{"compound": "orthorhombic tungsten molybdenum nitride (W3MoN4)", "space_group": "Pmn21", "system": "(110) surface plane, thickness t = 8.1 Å", "method": "r²SCAN+rVV10", "work function [eV]": 3.95}
{"compound": "rhombohedral magnesium lead sulfide (Mg3Pb4S7)", "space_group": "R-3m", "system": "neutral sulfur vacancy (VS) (site 2 of 4), 42-atom supercell, elemental reference states", "method": "PET-MAD-S 1.6 (machine-learned potential)", "defect formation energy [eV]": 2.50}
{"compound": "hexagonal scandium indium tin carbide (Sc4InSnC2)", "space_group": "P-6m2", "system": "(11-20) surface plane, thickness t = 6.6 Å", "method": "DFT (r2SCAN)", "mean distance to the nearest neighbour [Å]": 2.371, "distance between the film's outermost nuclei [Å]": 4.842, "shortest distance between two atoms [Å]": 2.125}
{"compound": "La3Pd2NiSn3", "space_group": "P-62m", "system": "(10-10) surface, 13.1 Å film", "method": "optPBE-vdW", "density of states within about 0.2 eV of the Fermi level [states/eV per atom]": 0.544}
{"compound": "Hf3Zr3TiN8", "space_group": "R-3m", "system": "neutral N vacancy (6-fold site), 60-atom cell, from the pure elements", "method": "MS0", "remark": "doubtful: it includes the strain energy of another functional's geometry", "defect formation energy [eV]": 4.02}
{"compound": "cubic Si", "space_group": "Ia-3", "system": "neutral hydrogen interstitial (H_{i}), simulation box of 32 atoms", "method": "DFT-PBEsol", "largest shift of a host atom [Å]": 0.143}
{"compound": "Pt2Ni3", "space_group": "I4/mmm", "system": "(101) surface, 10.6 Å film", "method": "hybrid DFT (HSE06)", "net moment [μB per atom]": 0.68}
{"compound": "orthorhombic RuCo5Al6 intermetallic", "space_group": "Cmmm", "method": "DFT (r2SCAN)", "energy of formation [eV per atom]": -0.59}
{"compound": "orthorhombic TiCo5 intermetallic", "space_group": "Cmmm", "system": "(100) surface plane, thickness t = 3.5 Å", "method": "r²SCAN+SOC", "remark": "doubtful", "work function [eV]": 4.11}
{"compound": "tetragonal yttrium ruthenium palladium silicide (YRuPdSi2)", "space_group": "I-4m2", "system": "neutral hydrogen interstitial (H_{i}), simulation box of 25 atoms", "method": "hybrid DFT (HSE06)", "density of states within about 0.4 eV of the Fermi level [states/eV per atom]": 0.298}
{"compound": "monoclinic lead copper fluoride (PbCuF4)", "space_group": "C2/m", "system": "(010) surface plane, thickness t = 11.5 Å", "method": "LDA+U", "net moment [μB per atom]": 0.17}
{"compound": "ZrTa5Al2C4", "space_group": "P-3m1", "system": "V substituting for Ta (site 3 of 3), 1 in 20", "method": "hybrid DFT (HSE06)", "density of states within about 0.4 eV of the Fermi level [states/eV per atom]": 0.228}
{"compound": "tetragonal Ra2GeO4", "space_group": "I4/mmm", "system": "(100) surface plane, thickness t = 10.1 Å", "method": "DFT (r2SCAN)", "surface energy [J/m²]": 0.92}
{"compound": "Mg2GeO4", "space_group": "Imma", "system": "Nb substituting for Ge, 1 in 4", "method": "r²SCAN+D3(BJ)", "remark": "doubtful: differences from other cells or methods may come from unequal k-meshes, smearings or other settings", "largest spin moment on one atom [μB]": 0.518}
{"compound": "chalcopyrite InCuS2", "method": "DFT (r2SCAN)", "energy of formation [eV per atom]": -0.66, "lab value": "formation enthalpy -221.7 kJ/mol"}
{"compound": "monoclinic HfBaP2O8", "space_group": "C2/m", "method": "DFT (r2SCAN)", "volume [Å³ per atom]": 14.8}
{"compound": "monoclinic Ga2SSeTe", "space_group": "Cc", "system": "(010) surface plane, thickness t = 6.9 Å", "method": "DFT (r2SCAN)", "surface energy [J/m²]": 0.54}
{"compound": "monoclinic Fe5Ni intermetallic", "space_group": "C2/m", "system": "(010) surface plane, thickness t = 7.3 Å", "method": "PBEsol+DMFT", "remark": "not the ground state", "calculated band gap [eV]": 0.00}
{"compound": "rhombohedral V7Mo intermetallic", "space_group": "R-3m", "system": "substitutional tantalum on the molybdenum site (Ta_{Mo}), 1/4 substitution", "method": "HSE12", "remark": "doubtful: it relaxed to a cell whose proportions differ from the given one's by over 8%", "density of states within about 0.4 eV of the Fermi level [states/eV per atom]": 0.820}
{"compound": "monoclinic Ta2Pt4Ni3 intermetallic", "space_group": "C2/m", "method": "DFT-PBEsol", "density of states within about 0.2 eV of the Fermi level [states/eV per atom]": 0.758, "shear modulus (Hill average) [GPa]": 104.6, "Young's modulus (Hill average) [GPa]": 278.1, "Poisson's ratio (Hill average)": 0.329, "longitudinal speed of sound in a polycrystal [km/s]": 4.840, "transverse speed of sound in a polycrystal [km/s]": 2.444}
{"compound": "trigonal Nb4Mo3Ru2 intermetallic", "space_group": "P-3m1", "system": "(10-10) surface plane, thickness t = 7.7 Å", "method": "rVV10", "calculated band gap [eV]": 0.00}
{"compound": "trigonal hafnium zirconium oxide (HfZrO)", "space_group": "P3m1", "system": "(11-20) surface plane, thickness t = 6.5 Å", "method": "DFT-PBEsol", "density of states within about 0.2 eV of the Fermi level [states/eV per atom]": 0.785}
{"compound": "orthorhombic Sc4Ru3Rh intermetallic", "space_group": "Fmmm", "method": "PBEsol+DMFT", "largest lasting moment of a d shell in the paramagnet [μB]": 0.047, "largest instantaneous moment of a d shell [μB]": 1.417, "mass enhancement of the quasiparticles": 1.076}
{"compound": "tetragonal zirconium nitride (Zr2N)", "space_group": "I41/amd", "system": "(001) surface plane, thickness t = 11.9 Å", "method": "DFT-PBEsol", "calculated band gap [eV]": 0.00}
{"compound": "hexagonal Y3Pd2Sn3 intermetallic", "space_group": "P-62m", "system": "(10-10) surface plane, thickness t = 19.6 Å", "method": "vdW-DF2", "remark": "doubtful", "density of states within about 0.2 eV of the Fermi level [states/eV per atom]": 0.617}
{"compound": "SrRhGe2Si", "space_group": "I4mm", "system": "neutral Sr vacancy, 45-atom cell, from the pure elements", "method": "hybrid DFT (HSE06)", "remark": "doubtful: it includes the strain energy of another functional's geometry", "defect formation energy [eV]": 3.93}
{"compound": "rhombohedral potassium silver aluminum fluoride (KAg2AlF6)", "space_group": "R-3", "system": "substitutional calcium on the potassium site (CaK), 1/4 substitution", "method": "DFT (r2SCAN)", "substitution energy [eV]": -1.79}
{"compound": "tetragonal VTaSi2As2", "space_group": "P4mm", "system": "neutral arsenic on the silicon site (As_{Si}), simulation box of 24 atoms", "method": "MS-PBEl", "density of states within about 0.4 eV of the Fermi level [states/eV per atom]": 0.268}
{"compound": "monoclinic W3TaS4Se4", "space_group": "Cm", "system": "substitutional antimony on the selenium site (SbSe) (site 1 of 4), x_Sb = 12.5%", "method": "GFN1-xTB (tight binding)", "density of states within about 0.4 eV of the Fermi level [states/eV per atom]": 0.262}
{"compound": "rhombohedral HfSeHBr", "space_group": "R3m", "system": "2D slab, 1 monolayer", "method": "r²SCAN+D3(BJ)", "hole mass (harmonic mean over directions) [m_e]": 0.543}
{"compound": "SrCa2YSe4", "space_group": "P2/m", "system": "neutral Ca-on-Y antisite, 32-atom cell, from the pure elements", "method": "DFT (r2SCAN)", "defect formation energy [eV]": -0.74}
{"compound": "hexagonal InGdO3", "system": "substitutional gallium on the indium site (GaIn), 1/6 substitution", "method": "MACE-MPA-0 (machine-learned potential)", "substitution energy [eV]": -0.64}